compound & symmetry & method & result & lab value \\
\hline
orthorhombic Co$_{4}$B$_{3}$ & Pnma & r²SCAN & total magnetic moment per atom 0.46 Bohr magnetons per atom & - \\
cubic trititanium aluminide (Ti$_{3}$Al) & Pm$\bar{3}$n & r²SCAN & atomic volume 16.8 A^3/atom & Ti3Al (P63/mmc): volume = 16.72 Å³/atom (300 K, diffraction) \\
tetragonal CaGa$_{6}$ & P4/mmm & r²SCAN & calculated electronic band gap 0.00 eV & - \\
C₁₀H₁₀AuN₂S₈ & P1̄, triclinic & r2SCAN+rVV10 & calculated smallest same-k valence-to-conduction gap with SOC 0.33 eV & - \\